{"compound": "CeCu2LaSi2", "space_group": "P-6m2", "system": "2 + 2 superlattice", "method": "AM05+SOC", "calculated bandgap [eV]": 0.00}
{"compound": "BaSrAu2As2", "space_group": "P-6m2", "system": "2 + 2 superlattice", "method": "M06-SX", "calculated bandgap [eV]": 0.16}
{"compound": "HfSb2", "space_group": "P4/nmm", "method": "DFT (PBEsol)", "calculated bandgap [eV]": 0.00}
{"compound": "MoSi", "space_group": "Pnma", "method": "AM05", "calculated bandgap [eV]": 0.00}
{"compound": "EuHLiTe", "space_group": "P4/nmm", "method": "PBEsol0", "calculated bandgap [eV]": 1.84}
{"compound": "Sn2Cd2SeSTe2", "space_group": "Pm", "method": "hybrid DFT (HSE06)", "calculated bandgap [eV]": 0.00}
{"compound": "CNbSe2Ta", "system": "2D slab", "method": "HSE06+D3(BJ)", "calculated bandgap [eV]": 0.00}
{"compound": "AlO3Sc", "space_group": "Pm-3m", "method": "GW (G0W0@PBE)", "calculated bandgap [eV]": 3.03}
{"compound": "BaCaCu2AsSb", "space_group": "Pmma", "system": "1 + 1 superlattice", "method": "DFT (r2SCAN)", "calculated bandgap [eV]": 0.00}
{"compound": "CdZn2BiSb", "space_group": "P-3m1", "system": "2 + 2 superlattice", "method": "rSCAN", "calculated bandgap [eV]": 0.00}
{"compound": "NaS2Sc", "space_group": "P3m1", "method": "hybrid DFT (HSE06)", "calculated bandgap [eV]": 2.67}
{"compound": "CoGa2Ni", "space_group": "P4/mmm", "system": "2 + 2 superlattice", "method": "DFT (LDA)", "calculated bandgap [eV]": 0.00}
{"compound": "ordered Hg0.5Cd0.5Se", "space_group": "I-42d", "method": "MGGAC", "calculated bandgap [eV]": 0.96}
{"compound": "Cu3FeS4", "space_group": "P-43m", "method": "DFT (PBEsol)", "calculated bandgap [eV]": 0.00}
{"compound": "ordered Ba0.5Ca0.5Ag2", "space_group": "Pmmm", "system": "1 + 1 superlattice", "method": "hybrid DFT (HSE06)", "calculated bandgap [eV]": 0.00}
{"compound": "rock-salt TeZn", "method": "SCAN", "calculated bandgap [eV]": 0.00, "measured": "TeZn (sphalerite, F-43m): band gap 2.25 eV (at Γ)"}
{"compound": "CaCdO2", "space_group": "P4/nmm", "system": "4 + 4 superlattice", "method": "evGW0@r2SCAN", "calculated bandgap [eV]": 1.79, "measured": "Cd0.5Ca0.5O (alloy, Fm-3m): optical gap 2.83 eV"}
{"compound": "GeLaRu", "space_group": "P4/nmm", "method": "DFT (r2SCAN)", "calculated bandgap [eV]": 0.00}
{"compound": "PdPt4V", "space_group": "C2/m", "method": "HISS+SOC", "calculated bandgap [eV]": 0.00}
{"compound": "Ca2Pt2Zn", "space_group": "Immm", "method": "DFT (PBEsol)", "calculated bandgap [eV]": 0.00}
{"compound": "Ga2PAs", "space_group": "Cm", "method": "HSE06@PBE", "calculated bandgap [eV]": 1.70, "measured": "Ga2PAs (alloy, F-43m): band gap 2.0 eV (300 K)"}
{"compound": "Sb2Sc3Te", "space_group": "P-3m1", "method": "HSE12", "calculated bandgap [eV]": 0.00}
{"compound": "NbSSe", "space_group": "P3m1", "system": "2 + 2 superlattice", "method": "rev-vdW-DF2", "calculated bandgap [eV]": 0.00}
{"compound": "CdPb2S2Se2Sn", "space_group": "Pm", "system": "1 + 1 superlattice", "method": "MS2", "calculated bandgap [eV]": 0.00}
{"compound": "AgAuCa4O6", "space_group": "C2/m", "system": "1 + 1 superlattice", "method": "hybrid DFT (HSE06)", "calculated bandgap [eV]": 0.00}
{"compound": "ordered PbSe0.5S0.5", "space_group": "R-3m", "system": "1 + 1 superlattice", "method": "GW (G0W0@PBEsol)", "calculated bandgap [eV]": 0.79, "measured": "PbSe0.5S0.5 (alloy, Fm-3m): band gap 0.33 eV (300 K)"}
{"compound": "BiSbTe2Se2", "space_group": "C2/m", "system": "2 + 2 superlattice", "method": "hybrid DFT (HSE06)", "calculated bandgap [eV]": 0.85}
{"compound": "HSe2V", "system": "2D slab, two layers, parallel, Se over Se", "method": "HSE06+D3", "calculated bandgap [eV]": 2.04}
{"compound": "Ge3S2Se2Sn3Te2", "space_group": "Pmm2", "system": "1 + 1 superlattice", "method": "AM05", "calculated bandgap [eV]": 0.00}
{"compound": "CrGe2MoO4", "space_group": "R-3m", "system": "1 + 1 superlattice", "method": "DFT (PBEsol)", "calculated bandgap [eV]": 0.00}
{"compound": "Cu2InNi2Y", "space_group": "Imm2", "system": "1 + 1 superlattice", "method": "DFT (PBEsol)", "calculated bandgap [eV]": 0.00}
{"compound": "Ag2AlGaO4", "space_group": "R-3m", "system": "2 + 2 superlattice", "method": "hybrid DFT (HSE06)", "calculated bandgap [eV]": 2.33}